DFT results

## MoTa2Se3Te3 in P3m1
HSE06 results
theoretical band gap: 0.00 eV

## As1 W1 in Cmcm, (001)-plane biaxial strain: +3%
SCAN results
theoretical band gap: 0.00 eV

## Ge1 Si1 Ta1 in P3_112, [0001] axis strained uniaxially by -1.6%
HSE03 results
theoretical band gap: 0.00 eV
experimental value: unstrained Ge1 Si1 Ta1 (phase not stated): band gap = 0 eV (metallic, no gap)

## S5 Se2 Te1 Zr4 in P3m1, at p = 4 GPa
rev-vdW-DF2 results
theoretical band gap: 0.00 eV

## Ga1 In1 Na2 Se4 in Amm2
HSE06 results
theoretical band gap: 1.81 eV

## Nb1 S4 Te4 W3 in Pm
r2SCAN+D3(BJ) results
theoretical band gap: 0.00 eV

## indium beta-alumina (InAl11O17)
DD-PBE0 results
theoretical band gap: 6.01 eV

## Cl6 Pt1 Ra1 in R-3m, (0001)-plane biaxial strain: -0.75%
LAK results
theoretical band gap: 2.10 eV

## CrB-type VB in Cmcm, -0.75% uniaxial strain along [100]
SCAN+rVV10 results
theoretical band gap: 0.00 eV
experimental value: unstrained VB (Cmcm): band gap = 0 eV (metallic, no gap)

## Ba2LaNbO6 in C2/m
B1WC results
theoretical band gap: 4.51 eV

## C2H10N2O5 in P2_12_12, at p = 8 GPa
rVV10 results
theoretical band gap: 3.09 eV

## MgSiCl6 in R-3
HSE06 results
theoretical band gap: 4.49 eV

## Li3 Mg1 in Fm-3m, in the unit cell of Li3Tl
TM results
theoretical band gap: 0.00 eV

## Hf1 In2 O7 Si1 in Cm, [001] axis strained uniaxially by +0.8%
GW (G₀W₀@HSE06) results
theoretical band gap: 5.23 eV

## C6H10Cl4N4Sn in P-1, at 1.5 GPa
HSE06+D3 results
theoretical band gap: 2.38 eV

## Ga1 Li1 Se4 Sn1 in I-4
evGW0@PBEsol results
theoretical band gap: 2.73 eV

## O8 Sr3 Ta2 in R-3m, [1-100] axis strained uniaxially by +1%
HSE06@PBE results
theoretical band gap: 5.71 eV

## Hg2 Se1 Sn2 Te3 in R-3m
PBEsol results
theoretical band gap: 0.00 eV

## Al3 Ga4 N4 P3 in Imm2
BEEF-vdW results
theoretical band gap: 0.15 eV

## MoPd4 in I4/m, +1% biaxial strain in the (001) plane
PBEsol+DMFT results
theoretical band gap: 0.00 eV

## Cu1 S2 Y1 in R-3m
PBEsol results
theoretical band gap: 1.68 eV

## Fe5 Ga1 in C2/m, ISPIN = 1
HSE06 results
theoretical band gap: 0.00 eV

## Al3 Co2 Ni3 in Amm2, at p = 2.5 GPa
PBEsol results
theoretical band gap: 0.00 eV

## U2Pd2Sn in P4/mbm
HSE06 results
theoretical band gap: 0.00 eV
experimental value: band gap = 0 eV (a metal, no gap)